A (0 1 0) slab of orthorhombic Sn2IrEu in Cmcm (thickness t = 5.5 Å) was studied in r²SCAN, where its electron work function equals 3.16 eV.
Within PBEsol, tetragonal Cu2Pt2Y in I4/mmm is found to have a formation energy from the elements of -0.54 eV atom⁻¹.
orthorhombic Ir2WNb3Ta4 in Amm2 was studied in MACE-MPA-0 (machine-learned potential), where its largest normal-mode wavenumber at the simulation cell's Brillouin-zone center equals 231.8 cm^-1 and its ΔE_mix vs. I4/mmm Ta2W2Ir and I4/mmm Ta2Nb2Ir equals -7.956 meV/atom.
Within r²SCAN, Sb incorporated on the Se sublattice in cubic ordered Mg0.75Hg0.25Se in P-43m (site fraction 1/16) is found to have a M_tot per cell of 1 μ_B and a maximum local spin moment of 0.288 μ_B.
Within PBEsol, Cl incorporated on the O sublattice (site 2 of 3) in monoclinic NbScSr2O6 in P21/c (site fraction 1/24) (remark: doubtful) is found to have a M_tot per cell of 0.086 μ_B and a maximum local spin moment of 0.014 μ_B.
The (010) surface of K2S2O5 in P21/m (6.1 Å film) was studied in HSE06, where its surface formation energy equals 0.26 J m⁻².
Within r²SCAN, monoclinic Sn3VS6Se2 in Cm is found to have a maximum local spin moment of 1.079 μ_B.
TaAu5 in C2/m was studied in EAM (force field) (remark: doubtful: it relaxed to a cell whose proportions differ from the given one's by over 8%), where its bulk modulus equals 147 GPa.
Within PBEsol, Hf substituting for Nb in CrTi2NbN4 in P2/m (1 in 4) is found to have a ΔE_sub of -1.27 eV.
A neutral N-on-C antisite (site 1 of 2) in Nb3AlC2N2 in P3m1 (32-atom cell, from the pure elements) was studied in r²SCAN, where its energy of formation equals -1.89 eV.
I incorporated on the S sublattice in trigonal Sn2ZrS6 in P-31m (site fraction 1/18) was studied in rVV10, where its ΔE_sub equals -0.35 eV.
Within r²SCAN-L, Y incorporated on the Ta sublattice in tetragonal Ta4N5 in I4/m (site fraction 1/16) is found to have a density of states N(E) averaged over approximately EF ± 0.4 eV of 0.183 states/eV per atom.
The (100) surface of KTlS in P21/m (22.2 Å film) was studied in vdW-DF3-opt1, where its ionization energy equals 3.55 eV.
Within MEAM (force field), Rh is found to have an average volume per atom of 13.7 A^3/atom. Experiment gives it a volume of 13.75 Å³/atom (diffraction).
rhombohedral V2Ta2PbO11 in R-3m was studied in SevenNet-l3i5 (machine-learned potential), where its bulk modulus equals 90 GPa.
rhombohedral Ga4InAsSb4 in R3m was studied in r²SCAN, where its average volume per atom equals 28.9 A^3/atom.
Within r²SCAN, a neutral Sc vacancy defect (next to 2 O, 1 P and 3 S) in triclinic Sc6P2S3O in P-1 (36-site supercell, all Δμ = 0 relative to the elemental phases) is found to have an energy of formation of 1.05 eV.
A (0 1 0) slab of orthorhombic MoZrN2 in Pnma (thickness t = 4.5 Å) was studied in PBEsol, where its density of states N(E) averaged over approximately EF ± 0.2 eV equals 0.660 states/eV per atom.
Within HSE06, a (0 1 0) slab of monoclinic HgCd3S3Se in Cm (thickness t = 10.4 Å) is found to have a computed band gap Eg of 2.21 eV.
Within HISS, rhombohedral Cu5Mo in R32 is found to have a magnetic moment of 0.50 Bohr magnetons per atom.
rhombohedral Zn4La3Mg in R-3m was studied in PBEsol, where its bulk modulus equals 52 GPa.
Within PBEsol, a (1 1 0) slab of cubic W2TaTi in F-43m (thickness t = 9.0 Å) is found to have a surface formation energy of 2.78 J m⁻².
Within r²SCAN, a (0 1 0) slab of monoclinic BiTl5Se4 in C2/m (thickness t = 4.3 Å) is found to have an E_vac − E_CBM of 2.70 eV.
Within MACE-MPA-0 (machine-learned potential), orthorhombic Co5Cr in Amm2 is found to have an arithmetic mean of the Voigt and Reuss shear moduli of 99.06 GPa, a Young's modulus (Voigt–Reuss–Hill average) of 256.6 GPa, a VRH Poisson's ratio of 0.295, an aggregate compressional wave velocity VP of 6.194 km s⁻¹, a polycrystalline shear wave velocity of 3.339 km s⁻¹ and a Debye temperature (elastic) of 502.1 K.